## cesium rubidium potassium sulfide Cs2RbKS2 (P-4m2, No. 115)
r2SCAN meta-GGA results
me*: 0.37 m_0

## BaSiTeO6 (P-6c2, No. 188)
vdW-DF2 results
calculated direct band gap: 2.783 eV

## BaMgAsF (P4/nmm, No. 129)
N12-SX results
calculated bandgap energy: 2.00 eV

## manganese platinum boride Mn2PtB2 (Cmmm, No. 65)
DFT (PBEsol) results
remark: doubtful: it relaxed to a cell whose proportions differ from the given one's by over 8%
net magnetic moment μ: 0.78 μB/atom

## K3NaTe4O10 (Pm)
r2SCAN meta-GGA results
D_calc: 3.516 g/cm^3
average nearest-neighbor distance: 2.010 Å
lattice constant a: 7.567 Å
lattice parameter b: 5.774 Å
mean first-shell distance at the Te site: 1.863 Å

## Sc4GaC2Sb (P-6m2, No. 187)
DFT (PBEsol) results
calculated bandgap energy: 0.00 eV

## calcium copper nitride Ca2CuN2 (C2/m, No. 12)
r2SCAN meta-GGA results
remark: without LO-TO splitting
highest phonon wavenumber at q = 0 (without LO–TO splitting): 640 cm^-1

## α-elemental bismuth
DFT (PBEsol) results
density of states N(E) averaged over approximately EF ± 0.2 eV: 0.114 states/eV per atom
GH: 14.59 GPa
Young's modulus (Voigt–Reuss–Hill average): 38.93 GPa
second-order elastic constant C11: 77.07 GPa
second-order elastic constant C12: 30.34 GPa
second-order elastic constant C13: 27.30 GPa
experimental value: shear modulus = 12.2 GPa (polycrystal, 298 K), Young's modulus = 32 GPa (in tension), C11 = 63.5 GPa (single crystal, 300 K), C12 = 24.7 GPa (single crystal, 301 K, adiabatic), C13 = 24.9 GPa (α-As type)

## InGa3P3Sb (R3m), +0.5% biaxial strain in the (0001) plane
HSE06 hybrid DFT results
calculated direct band gap: 0.369 eV
strain energy: 0.579 meV/atom
average in-plane normal stress (+ tensile, − compressive): 0.781 GPa

## BaPt2In intermetallic (R-3m, No. 166)
PET-OMat-S (machine-learned potential) results
bulk modulus: 48 GPa

## zirconium tungsten tin sulfide ZrWSn2S8 (C2/m, No. 12)
BEEF-vdW results
formation energy per atom: -0.70 eV per atom

## anti-K2NiF4-type Ca4Bi2O
PET-OMat-S (machine-learned potential) results
cell volume per atom: 27.0 Å³/atom